galena (PbS) [Fm-3m]
functional: r2SCAN meta-GGA
remark: without LO-TO splitting
ω_max(Γ): 47 cm-1
observed: highest zone-centre phonon = 65.04 cm⁻¹ (300 K, zone-centre TO phonon)

ScMn2AlC [P4/mmm], ↑↓↑↓ spin stacking of (100) planes
functional: DFT (PBEsol)
density of electronic states g(E) within roughly 0.4 eV on either side of the Fermi level: 0.996 states/eV per atom
maximum local spin moment: 1.192 Bohr magnetons
E − EFM (FM-initialized reference): 79.16 meV per Mn atom

Ga5AlN6 [P3m1], +1.2% biaxial strain in the (0001) plane
functional: DFT (PBE)
E_strained − E_unstrained: 4.100 meV per atom
average in-plane stress (tensile positive): 4.558 GPa

marcasite FeS2 [Pnnm]
functional: DFT (PBE)
remark: doubtful
directionally averaged hole effective mass (harmonic mean): 0.884 m_e

WMoSTe3 [P3m1], -2% isotropic strain within the (0001) plane
functional: rev-vdW-DF2
strain perpendicular to the (0001) plane: 0.955 %

tungsten disulphide, nanosheet, under an in-plane biaxial strain of -1%
functional: DFT (PBE)
E_strained − E_unstrained: 3.473 meV per atom
mean normal membrane stress (tension positive): -1.837 N/m

rocksalt scandium mononitride [Fm-3m]
functional: DFT (PBE)
mean atomic volume: 11.5 Å³ per atom
observed: volume = 11.39 Å³/atom (diffraction)

YInAlGaO6 [R3], +1% isotropic strain within the (0001) plane
functional: DFT (PBEsol)
mean atomic volume: 10.8 Å³ per atom

ordered AlTe0.5Se0.5 [Cm]
functional: PBE+D3(BJ)
heat of formation: -0.45 eV per atom

w-BN [P63mc], -2% uniaxial strain along [11-20]
functional: DFT (PBEsol)
remark: without LO-TO splitting
ω_max(Γ): 1129 cm-1
observed: unstrained BN (hexagonal, AA' stacking, P63/mmc): highest zone-centre phonon = 1367 cm⁻¹ (infrared spectroscopy)

CrPSe4, nanosheet
functional: HSE06 hybrid DFT
magnetic moment per atom: 0.50 μB per atom

BaVSe3 [P63/mmc], spin-polarized, FM
functional: DFT (PBE)
remark: doubtful: it includes the strain energy of another functional's geometry
heat of formation: -1.18 eV per atom